Simulation summary

| compound | space group | system | lab value | functional | remark | result |
|---|---|---|---|---|---|---|
| Pb3HgSTe3 | P3m1 | - | - | GGA-PBEsol | - | enthalpy of formation -0.17 eV per atom |
| In2AsSb | P-4m2 | - | - | DFT-LDA | - | VRH shear modulus G 24.59 GPa; modulus of elasticity (Hill average) 63.75 GPa; c11 89.93 GPa; c12 25.46 GPa; c13 41.06 GPa; c33 74.36 GPa |
| MnTe | P63/mmc | +1% uniaxial strain along [11-20] | unstrained MnTe (Fm-3m): volume = 26.73 Å³/atom (diffraction) | MACE-MPA-0 (machine-learned potential) | not the ground state | volume per atom 24.0 A^3/atom |
| ZrTaSe4 | - | 2D sheet, +0.8% in-plane biaxial strain | - | DFT-LDA | - | density of states N(E) averaged over approximately EF ± 0.2 eV 0.372 states/eV per atom; E_strained − E_unstrained 1.464 meV/atom; avg. in-plane σ2D (tension > 0) 0.768 N/m |
| Ni3Ag2CuSn2 | Pm, No. 6 | +1% (010) biaxial strain | - | MACE-MPA-0 (machine-learned potential) | - | E_strained − E_unstrained 1.457 meV/atom; mean in-plane stress (negative in compression) 1.488 GPa |
| HfPt2Se6 | P-3m1, No. 164 | - | - | rev-vdW-DF2 | - | density of states N(E) averaged over approximately EF ± 0.2 eV 0.124 states/eV per atom |
| Sc5Al3N8 | R-3m, No. 166 | under 12 GPa | - | r2SCAN meta-GGA | - | ΔV/V0 -4.619 % |
| Ag2Ga | P-62m | at 3 GPa | - | DFT-LDA | doubtful | total density of states (TDOS) at EF 0.325 states/eV per atom |
| Ag3In3GaSb | Pm | - | - | PET-MAD-S 1.6 (machine-learned potential) | - | volume per atom 22.8 A^3/atom |
| AuIn8Sb | C222, No. 21 | cell parameters taken from AuSn8Sb | - | GGA-PBEsol | - | theoretical band-gap energy 0.00 eV |
| zinc-blende silicon carbide | - | - | band gap = 2.2 eV (β (cubic, diamond-type)) | GGA-PBE | - | theoretical band-gap energy 1.36 eV |
| Sn2GeSiO8 | Cmm2, No. 35 | (001)-plane biaxial strain: +2%, cell clamped out of plane | - | rigid-ion Morse (force field) | - | E_strained − E_unstrained 13.22 meV/atom; mean in-plane stress (negative in compression) 9.589 GPa |
| BaZr3O6 | R32 | at 15 GPa | - | DFT-LDA | - | volume per atom 12.2 A^3/atom |
| SnGeSb4Se8 | Cm, No. 8 | - | - | revTPSS | - | theoretical band-gap energy 0.00 eV |
| AlB5N5P | Cm | - | - | PBE+D3(BJ) | - | unit-cell parameter a 13.15 Å; length of lattice vector b 2.506 Å; density ρ 2.114 g/cm^3; nearest-neighbor distance averaged over all atoms 1.520 Å; interaxial angle β in the conventional cell 123.3 deg |
| In3GaAl3As7 | R3m, No. 160 | - | - | MACE-MPA-0 (machine-learned potential) | - | lowest optical-branch frequency at the BZ center (negative for an imaginary mode) 26.81 1/cm |